Computed values

| Formula | Symmetry | System | expt. | Method | Remark | Result |
|---|---|---|---|---|---|---|
| perovskite SrTiO3 with 1 La and 1 Na both substituting for Sr per 4 formula units | - | lowest arrangement found, stress-free, space group Amm2, pseudocubic axes a ≤ b ≤ c | - | LDA | not checked against measurements | lattice constant a 3.817 Å; lattice constant b 3.832 Å; lattice constant c 3.860 Å; volume per formula unit 56.46 Å³; mean bond angle at the anions that join octahedra 165.2 degrees |
| wurtzite AlN co-doped with Mg (8.33% of cation sites) and Ti (8.33% of cation sites) | - | (0001) film, εxx = εyy = +2%, single SQS cell (Al40Mg4Ti4N48) | - | r²SCAN+rVV10 | not checked against measurements | lattice constant a 3.210 Å; lattice constant c 4.899 Å |
| layered hexagonal Al0.67Sc0.33N doped with 12.5 cat% In, held flat | - | cell and ions relaxed to zero stress, single Al26Sc16In6N48 SQS cell | - | r²SCAN+rVV10 | not checked against measurements | lattice constant a 3.482 Å; lattice constant c 4.381 Å |
| Ruddlesden-Popper Sr3Hf2O7 | - | stress-free, space group Cmc21, the ideal Ruddlesden-Popper cell's axes a ≤ b | - | PBEsol | - | lattice constant a 4.080 Å; lattice constant b 4.080 Å; lattice constant c 20.754 Å; volume per formula unit 172.76 Å³ |
| RP-type layered perovskite Sr4Ti3O10 | - | (001) film at +1% biaxial strain, space group Fmm2, the ideal Ruddlesden-Popper cell's axes a ≤ b | - | r²SCAN+rVV10 | not checked against measurements | lattice constant a 3.932 Å; lattice constant b 3.932 Å; lattice constant c 27.897 Å; volume per formula unit 215.69 Å³; mean bond angle at the anions that join octahedra 177.0 degrees |
| wurtzite GaN co-doped with Li (4.17% of cation sites) and Si (8.33% of cation sites) | - | cell and ions relaxed to zero stress, single Ga42Si4Li2N48 SQS cell | - | r²SCAN+rVV10 | not checked against measurements | lattice constant a 3.158 Å; lattice constant c 5.135 Å |
| layered hexagonal Al0.67Sc0.33N kept flat, O substituting on 12.5% of the anion sites, with vacancies on 4.17% of the cation sites compensating | - | cell and ions relaxed to zero stress, single Al30Sc16N42O6 SQS cell | - | PBEsol | not checked against measurements | lattice constant a 3.434 Å; lattice constant c 4.262 Å |
| zb-GaN:Mg,Zr with Mg on 8.33% and Zr on 8.33% of cation sites | - | cell and ions relaxed to zero stress, single Ga40Mg4Zr4N48 SQS cell | - | r2SCAN | not checked against measurements | lattice constant a 4.557 Å |
| HfO2 (polar orthorhombic Pca2₁) doped with Mg on 3.12% of the cation sublattice and charge-balanced by vacancies on 1.56% of O sites | - | (111) film, εxx = εyy = +2%, single SQS cell (Hf31MgO63) | - | LDA | not checked against measurements | lattice constant a 5.220 Å; lattice constant b 5.020 Å; lattice constant c 5.036 Å |
| Ca-substituted wurtzite Al0.75Sc0.25N, 6.25% on cation sites, with 2.08% of N sites vacant to compensate | - | cell and ions relaxed to zero stress, single Al33Sc12Ca3N47 SQS cell | - | r²SCAN+rVV10 | not checked against measurements | lattice constant a 3.277 Å; lattice constant c 4.961 Å |
| Be-substituted wurtzite ZnO (33.3% cation-site substitution) | - | cell and ions relaxed to zero stress, single Zn32Be16O48 SQS cell | - | PBEsol | not checked against measurements | lattice constant a 3.052 Å; lattice constant c 4.921 Å |
| BaSi | Cmcm | axes c < a < b | a = 5.028, b = 11.929, c = 4.131 Å (diffraction, on the paper's own axes) | RPBE | - | lattice constant a 5.079 Å; lattice constant b 12.318 Å; lattice constant c 4.196 Å |
| (Ca, Si) co-doped layered hexagonal AlN with 8.33% Ca and 8.33% Si on the cation sites, layers held flat | - | in-plane cell vectors of the wurtzite phase's (0001) plane scaled by 0% biaxial strain, one special quasi-random Al40Ca4Si4N48 cell | - | PBEsol | not checked against measurements | lattice constant a 3.149 Å; lattice constant c 4.462 Å |
| Mg/O co-doped Al0.67Sc0.33N (8.33% Mg on metal sites, 8.33% O on anion sites) constrained to the flat-layered hexagonal geometry | - | cell and ions relaxed to zero stress, single Al28Sc16Mg4N44O4 SQS cell | - | r²SCAN+rVV10 | not checked against measurements | lattice constant a 3.441 Å; lattice constant c 4.307 Å |
| Be-substituted wurtzite Al0.75Sc0.25N, 18.8% on cation sites, with 6.25% of N sites vacant to compensate | - | cell and ions relaxed to zero stress, single Al27Sc12Be9N45 SQS cell | - | LDA | not checked against measurements | lattice constant a 3.228 Å; lattice constant c 4.719 Å |
| wurtzite Al0.75Sc0.25N with Mg on 8.33% of the cation sites and Si on 8.33% of the cation sites | - | stress-free, one quasi-random Al28Sc12Si4Mg4N48 cell | - | r2SCAN | not checked against measurements | lattice constant a 3.233 Å; lattice constant c 5.001 Å |
| Al-doped anatase TiO2 with 2 Al on the Ti sublattice and 2 Li at interstitial sites per 8 f.u. | - | most stable of the configurations tested, unstressed P-4m2 structure, axes as in ideal anatase with a ≤ b | - | PBEsol | not checked against measurements | lattice constant a 3.782 Å; lattice constant b 3.782 Å; lattice constant c 9.366 Å; volume per formula unit 33.50 Å³ |
| layered hexagonal AlN doped with 27.1 cat% Sc, held flat | - | in-plane cell vectors of the wurtzite phase's (0001) plane scaled by -1% biaxial strain, one special quasi-random Al35Sc13N48 cell | - | LDA | not checked against measurements | lattice constant a 3.179 Å; lattice constant c 4.442 Å |
| layered hexagonal AlN doped with 33.3 cat% Er, held flat | - | cell and ions relaxed to zero stress, single Al32Er16N48 SQS cell | - | PBEsol | not checked against measurements | lattice constant a 3.517 Å; lattice constant c 4.495 Å |
| ZrO2 (polar orthorhombic Pca2₁) doped with Lu on 6.25% of the cation sublattice and charge-balanced by vacancies on 1.56% of O sites | - | (111) film, εxx = εyy = -2%, single SQS cell (Zr30Lu2O63) | - | r²SCAN+rVV10 | not checked against measurements | lattice constant a 5.225 Å; lattice constant b 5.036 Å; lattice constant c 5.083 Å |
| zinc blende GaN with Zn on 12.5% of the cation sites and compensating vacancies on 4.17% of the N sites | - | stress-free, one quasi-random Ga42Zn6N46 cell | - | PBEsol | not checked against measurements | lattice constant a 4.526 Å |
| layered hexagonal Al0.75Sc0.25N doped with 8.33 cat% B, held flat | - | in-plane cell vectors of the wurtzite phase's (0001) plane scaled by +1% biaxial strain, one special quasi-random Al32Sc12B4N48 cell | - | PBEsol | not checked against measurements | lattice constant a 3.243 Å; lattice constant c 4.478 Å |
| B-substituted wurtzite Al0.67Sc0.33N (8.33% cation-site substitution) | - | cell and ions relaxed to zero stress, single Al28Sc16B4N48 SQS cell | - | PBEsol | not checked against measurements | lattice constant a 3.252 Å; lattice constant c 4.894 Å |
| layered hexagonal (held flat) Ga0.75Sc0.25N with Y on 12.5% of the cation sites | - | stress-free, one quasi-random Ga30Sc12Y6N48 cell | - | r²SCAN+rVV10 | not checked against measurements | lattice constant a 3.499 Å; lattice constant c 4.631 Å |
| Ga-substituted wurtzite Al0.67Sc0.33N (16.7% cation-site substitution) | - | (0001) film, εxx = εyy = +1%, single SQS cell (Al24Sc16Ga8N48) | - | PBEsol | not checked against measurements | lattice constant a 3.306 Å; lattice constant c 4.970 Å |
| polar orthorhombic ZrO2 (space group 29) with a cation-site Ce fraction of 6.25% | - | (111) film, εxx = εyy = +2%, single SQS cell (Zr30Ce2O64) | - | r²SCAN+rVV10 | not checked against measurements | lattice constant a 5.335 Å; lattice constant b 5.132 Å; lattice constant c 5.144 Å |
| layered hexagonal (held flat) AlN with B on 16.7% of the cation sites | - | clamped to the wurtzite phase's (0001) plane at +3% biaxial strain, one quasi-random Al40B8N48 cell | - | LDA | not checked against measurements | lattice constant a 3.092 Å; lattice constant c 4.472 Å |
| Hf0.75Zr0.25O2 (polar orthorhombic Pca2₁) doped with Al on 12.5% of the cation sublattice and charge-balanced by vacancies on 3.12% of O sites | - | cell and ions relaxed to zero stress, single Hf21Zr7Al4O62 SQS cell | - | r2SCAN | not checked against measurements | lattice constant a 5.287 Å; lattice constant b 4.990 Å; lattice constant c 5.056 Å |
| perovskite-structured LaGaO3 | - | space group Pnma, zero stress, pseudocubic axes with a ≤ b ≤ c | - | r²SCAN+rVV10 | - | lattice constant a 3.883 Å; lattice constant b 3.891 Å; lattice constant c 3.891 Å; volume per formula unit 58.80 Å³ |
| layered hexagonal (held flat) GaN with Y on 8.33% of the cation sites | - | clamped to the wurtzite phase's (0001) plane at +2% biaxial strain, one quasi-random Ga44Y4N48 cell | - | LDA | not checked against measurements | lattice constant a 3.270 Å; lattice constant c 4.834 Å |
| wurtzite GaN with Be on 4.17% of the cation sites and Ti on 4.17% of the cation sites | - | stress-free, one quasi-random Ga44Be2Ti2N48 cell | - | r2SCAN | not checked against measurements | lattice constant a 3.175 Å; lattice constant c 5.160 Å |
| wurtzite AlN with Mg on 16.7% of the cation sites and Si on 16.7% of the cation sites | - | (0001) film at +2% biaxial strain, one quasi-random Al32Mg8Si8N48 cell | - | r²SCAN+rVV10 | not checked against measurements | lattice constant a 3.179 Å; lattice constant c 4.919 Å |